First-principles data

r²SCAN predicts that WRu₄ intermetallic (space group I4/m) has an elastic constant C33 of 472.4 GPa, an elastic constant C44 of 218.8 GPa, a Poisson's ratio (Hill average) of 0.282, a longitudinal speed of sound in a polycrystal of 6.291 km/s, a transverse speed of sound in a polycrystal of 3.466 km/s and an elastic Debye temperature of 476.9 K.
Experiment gives C12H14Cl2N2O8 (P-1) at ambient pressure a volume of 10.17 Å³/atom (120 K, diffraction). r2SCAN+rVV10 gives C₁₂H₁₄Cl₂N₂O₈ (space group P-1) (at 4.5 GPa) a volume of 8.2 Å³ per atom.
PET-OMat-S (machine-learned potential) predicts that the calcium thallium arsenide CaTl₂As₂ (space group P6₃/mmc) has a shear modulus (Hill average) of 19.24 GPa, a Young's modulus (Hill average) of 48.84 GPa, an elastic constant C11 of 65.59 GPa, an elastic constant C12 of 18.34 GPa, an elastic constant C13 of 22.45 GPa and an elastic constant C33 of 59.94 GPa.
HSE06 gives ZrVCu₂Pb₄ intermetallic (space group P4mm) a volume of 21.5 Å³ per atom.